First-principles data

compound	symmetry	functional	result	lab value
spinel mercury chromium sulfide	-	HSEsol	spin moment of chromium 2.83 μ_B	ordered moment 2.71 μB (for Cr, 4.2 K)
MgCr2O4	Fd-3m	revTPSS	spin moment of chromium 2.35 μ_B	ordered moment 2.63 μB (for Cr, 4.2 K)
orthorhombic chromium arsenide	-	rev-vdW-DF2	spin moment of chromium 2.02 μ_B; spin moment of arsenic 0.01 μ_B	ordered moment 1.67 μB (MnP type, for Cr, double-helix order)
spinel cadmium chromite	-	r2SCAN0	spin moment of chromium 2.51 μ_B	-
Cr2GaC	P63/mmc	HSE06	spin moment of chromium 2.37 μ_B	-
pseudo-hollandite TlCr5Se8	-	vdW-DF3-opt2	spin moment of chromium 2.65 μ_B	-
chromium aluminum carbide MAX phase	-	revTPSS	spin moment of chromium 0.68 μ_B; spin moment of carbon 0.03 μ_B	-
Cr5B3	I4/mcm	HSEsol	spin moment of chromium 1.57 μ_B	-
1T-chromium ditelluride	-	LDA	spin moment of chromium 2.41 μ_B	-
barium chromate(V)	R-3m	LDA	spin moment of chromium 0.67 μ_B	-
PdCrO2	R-3m	RPBE	spin moment of chromium 2.29 μ_B	ordered moment 2.2 μB (delafossite, single crystal, for Cr, 2 K, single-crystal neutron diffraction)
Cr3B4	Immm	rVV10	spin moment of chromium 0.00 μ_B	-
Cr3Ir	Pm-3n	r2SCAN0	spin moment of chromium 3.30 μ_B	-
CrS	C2/c	AM05	spin moment of chromium 1.73 μ_B	ordered moment 3.4 μB (monoclinic, for Cr, neutron diffraction)
spinel zinc thiochromite	Fd-3m	r2SCAN+D4	spin moment of chromium 2.76 μ_B	-
chromium(III) oxychloride	Pmmn	rev-vdW-DF2	spin moment of chromium 2.35 μ_B	-